Benchmark for UCoGa5 (P4/mmm)

Band gap. Calculations give 0.00 eV with MS-B86bl, 0.00 eV with GGA-PBE, 0.00 eV with r2SCAN+rVV10+SOC, 0.00 eV with r2SCAN meta-GGA, 0.00 eV with GGA-PBEsol, 0.00 eV with HSE06 hybrid DFT, 0.00 eV with HISS, 0.00 eV with r2SCAN+SOC, 0.00 eV with PBEsol+SOC, 0.00 eV with r2SCAN+rVV10, 0.00 eV with DFT-LDA, 0.00 eV with optB88-vdW, 0.00 eV with HSEsol and 0.00 eV with TM. In the lab it is 0 eV (a metal, no gap).

Lattice constant c. Calculations give 6.628 Å with r2SCAN meta-GGA and 6.593 Å with GGA-PBEsol. Experiment gives 6.728 Å and 6.723 Å (diffraction).

Volume. Calculations give 16.38 Å³/atom with TM, 17.35 Å³/atom with PET-OMat-S (machine-learned potential), 17.45 Å³/atom with BEEF-vdW, 16.81 Å³/atom with HISS, 16.63 Å³/atom with HSE06 hybrid DFT, 16.56 Å³/atom with r2SCAN+rVV10+SOC, 16.63 Å³/atom with PET-MAD-S 1.6 (machine-learned potential), 16.53 Å³/atom with r2SCAN+rVV10, 17.15 Å³/atom with r2SCAN meta-GGA, 16.74 Å³/atom with r2SCAN+SOC, 17.21 Å³/atom with GGA-PBE, 16.45 Å³/atom with GGA-PBEsol, 15.99 Å³/atom with DFT-LDA and 16.49 Å³/atom with PBEsol+SOC. In the lab it is 17.21 Å³/atom (diffraction).